First-principles data

compound, space group, system, measured, method, remark, result
CaRh2B2, #70, -, "a = 5.832, b = 9.24, c = 10.606 Å (diffraction, on the paper's own axes)", r²SCAN, -, lattice constant a 5.926 Å; lattice constant b 9.225 Å; lattice constant c 10.51 Å; density 6.186 g/cm³; mean distance to the nearest neighbour 2.244 Å; shortest distance between two atoms 2.058 Å
ordered PbS0.25Te0.25Se0.5, #11, -, -, r²SCAN, -, formation energy -0.62 eV/atom
Co11PbSi4, #221, -, -, r²SCAN, doubtful, volume 11.5 Å³/atom
Zn4SnPbGe2As8, C2, -, -, GGA-PBEsol, -, density 5.755 g/cm³; mean distance to the nearest neighbour 2.466 Å; lattice constant a 8.160 Å; lattice constant b 11.54 Å; lattice constant c 8.164 Å; β of the conventional cell 90.03 °
cubic antiperovskite Ca3GeO, #221, "point defect Zr_Ca, 1 in 21", -, GGA-PBEsol, "doubtful: the moment doesn't fit the electron count, so bands are partly filled on this k-mesh", net spin moment of the cell 1.703 μB; largest spin moment on one atom 0.541 μB
Rh4Fe, #139, -, -, MACE-MPA-0 (machine-learned potential), -, volume 13.9 Å³/atom
ZnIn2TiO6, #146, "neutral point defect O_i, 40-atom cell", -, HSE, -, largest shift of a host atom 0.577 Å
YCuHf2N4, #63, -, -, HSE, -, shear modulus (Hill average) 131.1 GPa; Young's modulus (Hill average) 325.3 GPa; Poisson's ratio (Hill average) 0.241; longitudinal speed of sound in a polycrystal 6.267 km/s; transverse speed of sound in a polycrystal 3.661 km/s; elastic Debye temperature 528.0 K
ordered Sn0.125Ge0.875, #12, "neutral point defect Ge_i, 32-atom cell", -, GGA-PBEsol, -, density of states within about 0.4 eV of the Fermi level 0.184 states/eV per atom
MoBiF6, #148, "point defect Pb_Bi, 1 in 4", -, GGA-PBEsol, -, net spin moment of the cell 11 μB; largest spin moment on one atom 1.892 μB
Y4AuAl3(110) surface, #123, 7.6 Å film, -, r2SCAN+SOC, -, work function 3.65 eV
FeAs4, #12, -, -, r²SCAN, -, volume 18.1 Å³/atom
Sn4GeSi7, #8, -, -, GGA-PBEsol, doubtful: it relaxed to a cell whose proportions differ from the given one's by over 8%, density of states within about 0.4 eV of the Fermi level 0.108 states/eV per atom
MnPt3, P63/mmc, "(0001) surface, 11.2 Å film", -, r²SCAN, -, mean distance to the nearest neighbour 2.740 Å; distance between the film's outermost nuclei 9.168 Å; shortest distance between two atoms 2.717 Å
ordered In0.5Ga0.5S0.5Te0.5, #160, "2D sheet, 3 layers", -, r2SCAN+D3(BJ), doubtful, electron affinity 5.43 eV
ordered Ta1.25Nb0.75C, #8, -, -, AM05, -, density of states within about 0.4 eV of the Fermi level 0.353 states/eV per atom
ordered AgInTe0.5Se1.5, #5, -, -, HSE, -, energy of mixing from AgInTe2 and AgInSe2 in the I-42d structure 6.964 meV/atom
Zr4NiP, #124, -, -, PBEsol+DMFT, -, largest lasting moment of a d shell in the paramagnet 0.050 μB; largest instantaneous moment of a d shell 1.055 μB; mass enhancement of the quasiparticles 1.025
CaPt3B, P-31m, "neutral Ca vacancy (14-fold site), 30-atom cell, from the pure elements", -, HSE, doubtful: it includes the strain energy of another functional's geometry, formation energy 1.18 eV
W4Mn, I4/m, -, -, GGA-PBEsol, -, bulk modulus 292 GPa
VWAsP, Pmn21, "(010) surface, 11.4 Å film", -, r²SCAN, -, density of states within about 0.2 eV of the Fermi level 0.520 states/eV per atom
Ca4Mg, #87, -, -, HISS, -, density of states within about 0.2 eV of the Fermi level 0.837 states/eV per atom
Y2AuAg3, P4mm, "Sr substituting for Y (next to 6 Ag and 4 Au), 1 in 8", -, GGA-PBEsol, -, substitution energy 1.01 eV
RuPtNi3Al5, #99, "point defect Fe_Al (site 2 of 5), 1 in 20", -, r2SCAN+rVV10, -, density of states within about 0.4 eV of the Fermi level 0.408 states/eV per atom; spin polarisation near the Fermi level -14.98 %; net spin moment of the cell 5.507 μB; largest spin moment on one atom 3.154 μB